r2SCAN predicts that TlSe-type KInS2 (I4/mcm) has an energy of formation of -1.14 eV/atom.
HISS predicts that Sr2TiPbO6 (C2/m) has an elastic Debye temperature of 465.2 K.
OFR2 predicts that ordered Ga0.5Al0.5P0.25Sb0.75 (Cm) (remark: doubtful: it includes the strain energy of another functional's geometry) has an energy of formation of -0.25 eV/atom.
PBEsol gives lithium indium disulfide (LiInS2) (Pmn21) a bulk modulus of 35 GPa.
LDA predicts that ZrMoSe3Te (P3m1) (+4.5% shear, axes [1-100] and [0001]) has a density of states within about 0.2 eV of the Fermi level of 0.353 states/eV per atom.
HSE06 predicts that cadmium monoxide (CdO) (Fm-3m) (+1.6% biaxial strain parallel to (001)) (remark: doubtful) has a calculated smallest direct gap of 2.137 eV. Measurements on CdO (Fm-3m) find a smallest direct gap of 2.26 eV (polycrystal, optical, degenerate n-type, annealed at 900 C, Burstein-shifted, photocurrent spectroscopy).
LDA predicts that ditin trioxide (Sn2O3) (C2/m) has an energy of formation of -1.75 eV/atom.
HSE06+BSE predicts that TeCl3 (Cm) has a binding energy of the lowest direct exciton of 1.435 eV and an energy of the lowest bright exciton of 2.539 eV.
r2SCAN predicts that C49 titanium disilicide (+2% biaxial strain parallel to (100)) (remark: without LO-TO splitting) has a top optical phonon of 457 cm-1.
HSE06 predicts that ZrIn3 (I4/mmm) (-1.2% biaxial strain parallel to (001)) has a lowest optical phonon at the zone centre (negative if imaginary) of 79.72 cm⁻¹.
SevenNet-0 (machine-learned potential) predicts that BiZnAsO (R-3m) has a shear modulus (Hill average) of 15.64 GPa, a Young's modulus (Hill average) of 43.80 GPa, an elastic constant C11 of 102.6 GPa, an elastic constant C12 of 68.15 GPa, an elastic constant C13 of 49.85 GPa and an elastic constant C33 of 120.6 GPa.
DD-RSH-CAM predicts that digallium pentatelluride (Ga2Te5) (Cmc21) has a calculated band gap of 1.17 eV. Experiment gives Ga2Te5 (I4/m) a smallest direct gap of 1.36 eV (film, optical absorption corrected for scattering).